Simulation summary

At the revM06 level, hexagonal NaScS<sub>2</sub> [P6<sub>3</sub>/mmc, no. 194] shows a theoretical band gap of 4.30 eV. At the HSE06 level, cubic Ba<sub>2</sub>SrIrO<sub>6</sub> [Fm-3m, no. 225] shows a theoretical band gap of 1.55 eV. At the PBEsol level, rhombohedral MgTa<sub>2</sub>Pt<sub>4</sub>Zn [R-3m, no. 166] (constrained to the MgHf<sub>2</sub>Pt<sub>4</sub>Zn lattice) shows a theoretical band gap of 0.00 eV. At the HSE12 level, orthorhombic Rb<sub>2</sub>PbTe<sub>2</sub> [Ibam, no. 72] shows a theoretical band gap of 2.08 eV. According to r2SCAN+rVV10, MoO<sub>3</sub>-II [P2<sub>1</sub>/m, no. 11] (+1.5% strain applied along the [100] axis) has a theoretical band gap of 2.54 eV. Measurements on unstrained MoO3 (orthorhombic alpha-MoO3, Pnma) find a band gap of 3.2 eV. At the DD-r2SCANH level, CaV2O6 [C2/m] (-2.4% biaxial strain in the (001) plane) shows a theoretical band gap of 5.42 eV. At the LDA level, monoclinic ZrW<sub>2</sub>MoSi<sub>4</sub> [C2/m, no. 12] shows a theoretical band gap of 0.00 eV. At the PBEsol level, orthorhombic FeCo<sub>3</sub>Pd<sub>3</sub> [Imm2, no. 44] (8 GPa) shows a theoretical band gap of 0.00 eV. According to SOGGA, ZrSeTe [C2/m] (+0.8% uniaxial strain along [010]) has a theoretical band gap of 0.00 eV. At the vdW-DF2 level, ScBiS3 [R3c] (+2% biaxial strain in the (0001) plane) shows a theoretical band gap of 1.69 eV. According to PBEsol, MgZnGeSiAs4 [I-4] has a theoretical band gap of 0.84 eV. According to PBEsol+DMFT, cubic CuInC<sub>4</sub>N<sub>4</sub> [P-43m, no. 215] has a theoretical band gap of 5.55 eV. At the PBEsol level, monoclinic SbB<sub>3</sub>P<sub>3</sub>As [Cm, no. 8] (constrained to the AlB<sub>3</sub>P<sub>3</sub>As lattice) shows a theoretical band gap of 0.00 eV. According to r2SCAN+D3(BJ), trigonal Pt<sub>5</sub>S<sub>2</sub>Se<sub>4</sub>Te<sub>4</sub> [P3m1, no. 156] has a theoretical band gap of 0.00 eV. According to WC, tetragonal Ti<sub>6</sub>AlInN<sub>2</sub> [P4/mmm, no. 123] has a theoretical band gap of 0.00 eV. At the HSE03 level, trigonal BaYCu<sub>2</sub>Ge<sub>2</sub> [P-3m1, no. 164] shows a theoretical band gap of 0.00 eV. According to rev-vdW-DF2, CuBi2S3F [P21/m] has a theoretical band gap of 0.00 eV. According to LDA, triclinic C<sub>7</sub>H<sub>5</sub>NO<sub>5</sub> [P-1, no. 2] ((100) plane strained biaxially by -1.6%) has a theoretical band gap of 2.48 eV. According to evGW0@r2SCAN, Se2Br [C2/m] has a theoretical band gap of 1.22 eV. At the r2SCAN+D3(BJ) level, ICl3 [P-1] (at 1 GPa) shows a theoretical band gap of 1.73 eV. At the r2SCAN+rVV10 level, monoclinic BaBiO<sub>3</sub> [C2/m, no. 12] (+3.6% [010]/[100] shear strain) shows a theoretical band gap of 0.26 eV. According to evGW0@PBEsol, monoclinic Hf<sub>2</sub>TeOH<sub>2</sub>Br<sub>2</sub> [Pm, no. 6] has a theoretical band gap of 2.34 eV. According to HSE06, tetragonal TeOCl<sub>4</sub> [I4/m, no. 87] has a theoretical band gap of 2.18 eV. According to GW (G0W0 from r2SCAN), monoclinic RbCr<sub>5</sub>S<sub>8</sub> [C2/m, no. 12] has a theoretical band gap of 1.76 eV. According to HSE12s, monoclinic C<sub>2</sub>MgN<sub>2</sub>Se<sub>2</sub> [P2<sub>1</sub>/c, no. 14] (3 GPa) has a theoretical band gap of 3.86 eV. At the r²SCAN level, monoclinic MgAg<sub>2</sub>SiTeSe<sub>3</sub> [Cm, no. 8] shows a theoretical band gap of 1.04 eV. At the r²SCAN level, trigonal BaZrV<sub>2</sub>O<sub>8</sub> [P-3m1, no. 164] shows a theoretical band gap of 3.40 eV. At the HSE06 level, Zr2ZnAl [Pmmm] shows a theoretical band gap of 0.00 eV. According to PBEsol, Y2ScHf3Ir6 [Immm] has a theoretical band gap of 0.00 eV. At the SCAN level, cubic Hf<sub>4</sub>BP<sub>3</sub> [Pm-3m, no. 221] (6 GPa) shows a theoretical band gap of 0.00 eV. According to SCAN, Cs2Cu2ZrTe4 [C222] (-2.25% biaxial strain in the (001) plane) has a theoretical band gap of 1.45 eV. At the HISS level, orthorhombic VAg<sub>2</sub> [Immm, no. 71] (remark: not the ground state; doubtful) shows a theoretical band gap of 0.00 eV.